crystal	symmetry	system	method	remark	result	observed
hexagonal gallium nitride	-	Ga-site Be (BeGa)	the study of a defect (r²SCAN, against HSE06's band edges)	-	E_form (mid-gap Fermi level, growth conditions favoring the defect) 1.32 eV	-
chalcopyrite zinc germanium arsenide	-	-	r2SCAN	-	volume per atom 23 Å^3/atom	volume = 22.40 Å³/atom (diffraction)
SbSc3Se2	P-3m1, no. 164	-	r²SCAN+rVV10	-	minimum swap energy ΔE_swap over pairs of unlike atoms 6.99 eV	-
barite (barium sulfate)	-	(210) slab	r2SCAN	-	H2O adsorption energy at a metal or metalloid cation site -0.66 eV; NH3 adsorption energy at a metal or metalloid cation site -0.66 eV; relative energy of adsorption ΔEad(H2O) − ΔEad(NH3) at a surface metal or metalloid ion -0.01 eV	-
Li2O3Pd	C2/m, no. 12	(001) slab	r2SCAN	may be polar	surface formation energy 2.4 J/m2	-
O9SrV4	P4/n, no. 85	-	r²SCAN+U	-	volume increase of the Li-filled structure relative to the unfilled host 4.3 %; average Li intercalation voltage 1.53 V; energy above the convex hull of competing phases when fully loaded with lithium 92 meV atom⁻¹; number of Li atoms inserted per formula unit 1; mean lithium binding energy at interstitial sites 1.53 eV	-
LaOSb	P2_1/m, no. 11	neutral vacancy on the La sublattice (VLa)	r2SCAN	-	ΔM_tot per vacancy 0.00 Bohr magnetons	-
Ta3NbS6	P6322	-	r2SCAN	-	density 7.47 g/cm3; decomposition energy ΔEd (compound minus competing phases) -22 meV atom⁻¹; cohesion energy 6.08 eV atom⁻¹	-